Within DFT-PBE, orthorhombic WVGeSi<sub>3</sub> (Amm2, No. 38) is found to have a volume of 14 Å³/atom.
Within PBE+D3(BJ), hexagonal ordered Hg<sub>0.5</sub>Zn<sub>0.5</sub>S (P6<sub>3</sub>mc, No. 186) (+0.75% uniaxial strain parallel to [1-100]) is found to have a volume of 22 Å³/atom.
Within DFT-PBEsol, TaW4Ge3Si7 (Cm) is found to have a volume of 14 Å³/atom.
Within TPSS, Mg2AsTe2 (P63/mmc) is found to have a volume of 26 Å³/atom.
Pb6Hg2S3Se5 (Pm) was studied in PET-OMAD-S (machine-learned potential), where its volume equals 27 Å³/atom.
CsRb2Mn3F9 (P63/mmc) was studied in PBE+U, where its volume equals 17 Å³/atom.
Na2LiGa3S3Se3 (P31m) (P31m order with 33% unlike pairs) was studied in SevenNet-l3i5 (machine-learned potential), where its volume equals 20 Å³/atom.
Within DFT (LDA), hexagonal gallium monoselenide (P6<sub>3</sub>/mmc, No. 194) is found to have a volume of 24 Å³/atom. When GaSe (P-6m2) is measured, the volume is 24.14 Å³/atom (diffraction).
trigonal NiPtFe (P3m1, No. 156) was studied in SevenNet-l3i5 (machine-learned potential), where its volume equals 13 Å³/atom.
Within vdW-DF-C09, InSbTe3 (R3m) is found to have a volume of 31 Å³/atom.
Within rev-vdW-DF2, hexagonal NbCrSe<sub>4</sub> (P-6m2, No. 187) (remark: doubtful) is found to have a volume of 20 Å³/atom.
Na2FeO3 (Cmc21) (-0.5% biaxial strain in the (001) plane) was studied in DFT-PBEsol, where its volume equals 14 Å³/atom.
Within GFN1-xTB (tight binding), trigonal titanium(IV) oxide (P3<sub>1</sub>21, No. 152) is found to have a volume of 17 Å³/atom. Measurements on TiO2 (P42/mnm) find a volume of 10.39 Å³/atom (diffraction).
Within DFT-PBEsol, orthorhombic gold sesquioxide (Fdd2, No. 43) (+1.6% uniaxial strain parallel to [001]) is found to have a volume of 13 Å³/atom. Experimentally, unstrained Au2O3 (Fdd2) has a volume of 12.95 Å³/atom (diffraction).
Within r²SCAN+D3(BJ), trigonal ReW<sub>3</sub>S<sub>4</sub>Se<sub>4</sub> (P3m1, No. 156) is found to have a volume of 19 Å³/atom.
Within DFT-PBE, L12 Fe<sub>3</sub>Ge is found to have a volume of 12 Å³/atom. In the lab, Fe3Ge (P63/mmc) shows a volume of 12.21 Å³/atom (diffraction).